Calculated properties

PBEsol predicts that Li4FeN2 (Immm) has a Debye temperature derived from elastic moduli of 522.3 K.
r2SCAN gives orthorhombic Rb₂Li₂ZrTe₄ (C222, #21) a Debye temperature derived from elastic moduli of 140.1 K.
r2SCAN gives orthorhombic RuAuNi₄Si₆ (Pmm2, #25) a Debye temperature derived from elastic moduli of 461.3 K.
r2SCAN gives orthorhombic Cu₂CdSiSe₂Te₂ (Fmm2, #42) a Debye temperature derived from elastic moduli of 237.0 K.
PBEsol predicts that monoclinic HfV₆Mn₂ (C2/m, #12) has a Debye temperature derived from elastic moduli of 360.5 K.
r2SCAN predicts that orthorhombic Sc₂PSe (Pmmn, #59) has a Debye temperature derived from elastic moduli of 474.3 K.
PBEsol gives orthorhombic PbZn₂O₃ (Immm, #71) a Debye temperature derived from elastic moduli of 339.2 K.
HSE06 gives SrO6Br2 (C2/c) a Debye temperature derived from elastic moduli of 266.5 K.
r2SCAN predicts that hexagonal CsSnSb (P6₃mc, #186) has a Debye temperature derived from elastic moduli of 156.2 K.
PBEsol gives Zr2Ag2Tl3Sn (Fmmm) a Debye temperature derived from elastic moduli of 232.5 K.
PBEsol gives trigonal CaBePH (P3m1, #156) a Debye temperature derived from elastic moduli of 684.4 K.
r2SCAN+rVV10 predicts that rock-salt SnSe (Fm-3m) has a Debye temperature derived from elastic moduli of 256.3 K. Measurements on SnSe (orthorhombic Pnma) find a Debye temperature of 206 K (single crystal, calorimetric, heat capacity).
PBEsol predicts that monoclinic Mn₃Cu₂IrSi₆ (C2/m, #12) has a Debye temperature derived from elastic moduli of 423.1 K.
PBEsol predicts that monoclinic Sr₂CrNbO₆ (C2/m, #12) (in the ferromagnetic phase) has a Debye temperature derived from elastic moduli of 469.8 K.
r2SCAN gives tetragonal Li₂BaCrO₄ (I4̄2m, #121) a Debye temperature derived from elastic moduli of 381.3 K.
r2SCAN gives tetragonal PtAg₃ (I4/mmm, #139) a Debye temperature derived from elastic moduli of 227.1 K.